Computed values

* α-cristobalite silica: DFT-r2SCAN energy of formation -3.05 eV/atom; vs experimental value: formation enthalpy = -908.3 kJ/mol (298 K)
* hexagonal Sn2GePb (space group P-6m2): DFT (LDA) (remark: doubtful: it includes the strain energy of another functional's geometry) energy of formation 0.15 eV/atom
* hexagonal Hf3Pt2NiAl3 (space group P-62m): DFT-r2SCAN energy of formation -0.97 eV/atom
* Sc3IrZn2 (space group I4/mmm), I4/mmm order with 56% unlike pairs: DFT-PBEsol energy of formation -0.62 eV/atom
* orthorhombic cadmium stannate: PBEsol+D3 (remark: doubtful: it includes the strain energy of another functional's geometry) energy of formation -1.46 eV/atom
* trigonal lithium hexafluorostannate (space group P-31m): DFT-r2SCAN energy of formation -3.01 eV/atom
* monoclinic Ag2In2STe3 (space group C2): DFT-r2SCAN energy of formation -0.41 eV/atom
* cubic PdAgZnAl (space group F-43m): DFT-PBEsol energy of formation -0.42 eV/atom
* orthorhombic MoRu3NiSi7 (space group Pmm2): DFT-r2SCAN energy of formation -0.26 eV/atom
* tetragonal V2Ru3 (space group I4/mmm): DFT-r2SCAN energy of formation -0.24 eV/atom
* hexagonal CoPtNi6 (space group P-6m2): DFT (LDA) energy of formation 0.01 eV/atom
* Sc8B2N2Se3S (space group C2/m): DFT-PBEsol energy of formation -1.45 eV/atom
* beta-PbO2 (space group P42/mnm): DFT-r2SCAN energy of formation -1.00 eV/atom; vs experimental value: formation enthalpy = -277 kJ/mol (rutile, 298 K)
* rhombohedral W2Hf3C5 (space group R-3m): DFT-PBEsol energy of formation -0.57 eV/atom
* monoclinic InGa6P4Sb3 (space group Cm): DFT-r2SCAN energy of formation -0.31 eV/atom
* orthorhombic SrGeZnSb2 (space group Cmc21): TPSS (remark: doubtful: it includes the strain energy of another functional's geometry) energy of formation -0.38 eV/atom